Calculated properties

SCAN+rVV10 gives In3Sn in P6_3/mmc, no. 194 an average volume per atom of 26.1 Å³ per atom. r2SCAN meta-GGA gives MoZrTi2O8 in P422, no. 89 (at 4.5 GPa) an average volume per atom of 10.0 Å³ per atom. r2SCAN meta-GGA gives InAl5PSb5 in P3m1, no. 156 an average volume per atom of 28.8 Å³ per atom. DFT (PBEsol) gives corundum-type In2O3 in R-3c an average volume per atom of 12.8 Å³ per atom. Measurements on it find a volume of 12.61 Å³/atom (diffraction).